We ran r²SCAN on InGa2N3 (space group I-4m2) (+2% uniaxial strain along [001]) and found that its mean atomic volume is 12.8 Å³/atom.
We ran PET-OMat-S (machine-learned potential) on Cd5 Hg3 S7 Se1 (space group R3m) (uniaxially strained by +1.5% along [0001]) and found that its mean atomic volume is 27.1 Å³/atom.
When Mo1 O6 W1 (space group P2_1/m) (biaxial ε_∥ = -1.5%, (001) plane) is calculated with GGA-PBEsol, the strain-induced change in total energy is 4.997 meV/atom and the average in-plane stress (tensile positive) is -3.657 GPa.
When GaAlO3 (space group R3) (+2.25% biaxial strain in the (0001) plane) is calculated with GGA-PBE, the computed energy gap is 3.14 eV. Experimentally, GaAlO3 (alloy, R-3c) has a band gap of 6.45 eV (film, XPS energy-loss onset).
When Cu3Sn (space group P63/mmc) (+3% uniaxial strain along [1-100]) is calculated with MACE-MPA-0 (machine-learned potential), the mean atomic volume is 14.6 Å³/atom. Experiment gives unstrained Cu3Sn (Cmcm) a volume of 14.29 Å³/atom (293 K, diffraction).
When Al4 Cu3 Ni1 Ti4 (space group Pm) is calculated with PET-OMat-S (machine-learned potential), the lowest Γ-point phonon frequency excluding acoustic modes (imaginary reported as negative) is 96.63 cm^-1.
We ran GGA-PBE on Ga2 Nb1 Ni2 Sr1 (space group Imm2) (at a pressure of 0.5 GPa) and found that its cell length a is 3.691 Å, its cell parameter along the b axis is 8.172 Å, its length of lattice vector c is 7.270 Å, its theoretical density is 6.624 g/cm³, its mean nearest-neighbour distance is 2.578 Å and its average nearest-neighbor distance at the 8-coordinate Nb site is 2.659 Å.
When F7 K2 Mn2 Rb1 (space group I4/mmm) (biaxial ε_∥ = +0.5%, (001) plane) is calculated with GGA-PBE (remark: not the ground state), the cell length a is 4.300 Å, the length of lattice vector c is 21.82 Å, the theoretical density is 3.346 g/cm³, the mean nearest-neighbour distance is 2.281 Å, the shortest K nearest-neighbour distance is 2.613 Å and the distance from potassium to the furthest atom in its first coordination sphere is 3.048 Å.
When B2 Si1 V5 (space group I4/mcm) (uniaxially strained by -1.2% along [100]) is calculated with PET-OMat-S (machine-learned potential), the mean atomic volume is 11.2 Å³/atom. Experimentally, unstrained B2 Si1 V5 (I4/mcm) has a volume of 11.38 Å³/atom (diffraction).
When Fe1 O6 Sr2 V1 (space group P4/mmm) is calculated with GGA-PBEsol, the formation energy is -2.53 eV per atom.
We ran GGA-PBEsol on spinel Lu2CdSe4 (biaxial ε_∥ = +0.5%, (110) plane) and found that its mean atomic volume is 26.9 Å³/atom.
When O8 Si3 Zr1 (space group P3m1) is calculated with DFT-LDA, the formation energy is -3.01 eV per atom.